Computed values

We ran DFT-PBEsol on AsBi2S2 (No. 12) and found that its E_form is -0.24 eV per atom. We ran AM05 on ZrTa2Fe3 (P4/mmm) (+2.4% biaxial strain in the (001) plane) and found that its V/N is 14.6 Å3/atom. We ran DFT-PBEsol on Ba3Ni (No. 65) (remark: without LO-TO splitting) and found that its highest-frequency Γ mode without LO–TO splitting is 121 cm^-1. We ran DFT-PBEsol on delta-vanadyl phosphate (uniaxially strained by +1% along [001]) and found that its V/N is 13.1 Å3/atom. Measurements on unstrained VPO5 (Pnma) find a volume of 11.87 Å³/atom (diffraction). We ran SevenNet-l3i5 (machine-learned potential) on O4PbPt (No. 10) and found that its incompressibility is 84 GPa. When Pd5NiGe4 (Pm) (+0.75% uniaxial strain along [100]) is calculated with DFT-PBEsol, the V/N is 15.2 Å3/atom. We ran DFT-r2SCAN on AgYF4 (P4/mmm) (on the lattice of AgSbF4) and found that its absorption edge at α = 10 μm⁻¹ is 6.165 eV, its R(589 nm) is 5.316 %, its index of refraction at 589 nm is 1.599, its optical constant k at λ = 589 nm is 0.000, its index of refraction at 193 nm is 1.799 and its optical constant k at λ = 193 nm is 0.257. We ran DFT-PBEsol on Al9NiRu2Ti4 (No. 99) (+3% axial strain along [001] at fixed cross-section) and found that its near-Fermi-level density of states (DOS, window half-width ≈ 0.4 eV) is 0.708 states/eV per atom, its E(ε) − E(0) is 7.296 meV/atom and its uniaxial stress σ (positive in tension) is 5.363 GPa. When GeSi (No. 186) is calculated with DFT-PBEsol, the elastic stiffness coefficient c33 is 184.0 GPa, the elastic stiffness coefficient c44 is 47.83 GPa, the Poisson's ratio (Voigt–Reuss–Hill average) is 0.215, the Vickers hardness (empirical model) is 8.643 GPa, the longitudinal sound velocity v_l (polycrystalline) is 6.325 km s⁻¹ and the transverse wave speed c_T in a polycrystalline solid is 3.811 km s⁻¹. We ran DFT-PBEsol on Co8TaW3 (No. 115) and found that its near-Fermi-level density of states (DOS, window half-width ≈ 0.4 eV) is 1.534 states/eV per atom, its spin polarization near the Fermi level is -5.85 % and its largest local magnetic moment (spin contribution) is 0.207 μ_B. When Hg4SSe3 (No. 6) is calculated with PET-MAD-S 1.6+D3(BJ) (machine-learned potential), the V/N is 26.7 Å3/atom. When O9Pb3RuTiZr (No. 38) (biaxially strained by +2.4% in the (100) plane) is calculated with DFT-HSE06, the calculated E_gap is 0.00 eV. When Ti5VAlC3 (R3m) is calculated with DFT-PBEsol, the lattice parameter a is 3.004 Å, the c-axis lattice parameter is 48.43 Å, the mass density is 4.651 g/cc, the average nearest-neighbor distance is 2.232 Å, the minimum distance from Ti to its nearest neighbors is 2.046 Å and the longest Ti bond length in the first coordination shell is 2.167 Å. We ran WC on InO8P2Sb (No. 12) (remark: doubtful: it includes the strain energy of another functional's geometry) and found that its E_form is -1.76 eV per atom. We ran PET-OMAD-S (machine-learned potential) on AgZn5 (No. 123) and found that its V/N is 14.4 Å3/atom. We ran AM05 on BrFN2Sr4 (No. 166) (remark: doubtful) and found that its m_h* (harmonic average over directions) is 4.551 m_e.